DFT results

Calculations on W substituting for Ca in CaCd2 [P63/mmc] (1 in 12) with PBEsol yield a substitution energy of 5.07 eV.
With HSE06, we obtain for a (10-10)-oriented slab of Be2Re (thickness: approx. 11 Å) a calculated band gap of 0.00 eV.
With r2SCAN, we obtain for a neutral Mo vacancy (site 2 of 3) in Ta2Mo3CrC6 [P3m1] (48-atom cell, from the pure elements) a formation energy of 5.85 eV.
Calculations on Sr4MnRe3Si4 [I-42m, No. 121] with PBEsol (remark: not the ground state) yield a calculated band gap of 0.00 eV.
Calculations on a (110)-oriented Nb3SiN surface [Cmcm, No. 63] (12.5 Å thick film) with MGGAC yield a work function of 3.88 eV.
Calculations on a (100)-oriented SrMgGaGe2 surface [I-4m2, No. 119] (6.5 Å thick film) with HSE12s yield a calculated band gap of 0.00 eV.
Calculations on Co2Pt2Ni4SiGe3 [I4mm, No. 107] with PBEsol yield a density of states within about 0.4 eV of the Fermi level of 0.762 states/eV per atom and an energy of mixing from CoPtNi2Ge2 and CoPtNi2Si2 in the P4mm structure of 1.585 meV/atom.
With HSE06, we obtain for a (010)-oriented Ba2Au2Sn surface [Immm, No. 71] (9.6 Å thick film) (remark: doubtful) a density of states within about 0.2 eV of the Fermi level of 0.251 states/eV per atom.
With PBEsol, we obtain for a (110)-oriented VIr2Zn surface [P4/mmm, No. 123] (7.9 Å thick film) a density of states within about 0.2 eV of the Fermi level of 0.749 states/eV per atom.
Calculations on a (100)-oriented CoPtCu2 surface [I4/mmm, No. 139] (7.3 Å thick film) with MS-B86bl yield a density of states within about 0.2 eV of the Fermi level of 0.555 states/eV per atom, a spin polarisation near the Fermi level of -33.44 % and a largest spin moment on one atom of 2.043 μB.
Calculations on W substituting for Nb in Nb4BSi [P4/mcc] (1 in 16) with HSE06 (remark: doubtful: the cells may differ in a second way, such as a distortion that only some of them made, so their differences needn't come from the stated change) yield a density of states within about 0.4 eV of the Fermi level of 0.359 states/eV per atom.
Calculations on a neutral Ge vacancy in V6SnGe [Pm-3] (32-atom cell, from the pure elements) with PET-OMAD-S (machine-learned potential) yield a formation energy of 4.67 eV.
With HSE06, we obtain for a (11-20)-oriented HgIn4P4S surface [R3m, No. 160] (4.2 Å thick film) a calculated smallest direct gap of 2.590 eV.
Calculations on scheelite-type YVO4 [I41/a] with B1WC yield a calculated widest gap near the Fermi level of 4.242 eV and a calculated gap between filled and empty levels of 4.242 eV. When YVO4 (I41/amd) is measured, the optical gap is 4.0 eV (absorption edge, approximate).
Calculations on a Cd(Ga) center (site 2 of 4) in Ga4Se3S [P-6m2, No. 187] (dopant: Cd, 3.12%) with r²SCAN+D3(BJ) (remark: doubtful) yield a net spin moment of the cell of 0.125 μB and a largest spin moment on one atom of 0.015 μB.
With LDA, we obtain for NiC2N2S2 [C2/m, No. 12] a largest spin moment on one atom of 1.050 μB. Measurements on NiC2N2S2 (C2/m) find an ordered moment of 1.75 μB (for Ni, 1.5 K, neutron powder diffraction).